Computed values

- Mg₃ReN₄ (space group Pmn2₁): DFT (r2SCAN) largest atomic magnetic moment 0.37 μB, μ_0M_s 0.11 T, magnetic energy difference ΔE = E_other − EFM (lowest-energy other order) 8 meV per magnetic atom
- MgTe (space group F-43m): DFT (r2SCAN) calculated band-gap energy 3.09 eV [measured: band gap = 3.5 eV (quoted in the Experimental column of Table 1)]
- Zn2SiTe4 (space group I-4): r²SCAN, on the structure from HSEsol r2SCAN electronic dielectric constant ε∞ 8.89
- A15 V₃As: anisotropic Eliashberg theory in r²SCAN anisotropic Eliashberg Tc (r2SCAN) 0.8 K [measured: superconducting temperature = 0.2 K (A15 (Cr3Si type))]
- PtAg (space group P6̄m2): r²SCAN+rVV10 formation energy from the elements -0.07 eV/atom
- CuZnW₂O₈ (space group P1̄): DFT (r2SCAN) average volume per atom 11.0 Å³ per atom
- CuBeGaSe₃ (201̄) (space group Cm): DFT (r2SCAN) surface energy 0.56 J m⁻²
- Nb3S4 (space group P63/m): DFT (r2SCAN) shear modulus μ 52 GPa, Young modulus 133 GPa
- Bi₂GeO₅ (space group Cmc2₁): HSE06, on the structure from r²SCAN, of the electrons alone, at long wavelengths HSE06-calculated refractive-index anisotropy Δn 0.086, HSE06 refractive index 2.149
- Sc₂GeP (101) (space group Cmcm): DFT (r2SCAN) surface energy 0.92 J m⁻²
- MgAl₂Te₄ (space group I4̄): r²SCAN+rVV10 formation energy from the elements -0.69 eV/atom
- Zr₃Co₃Al (space group Cmcm): DFT (r2SCAN) average volume per atom 16.0 Å³ per atom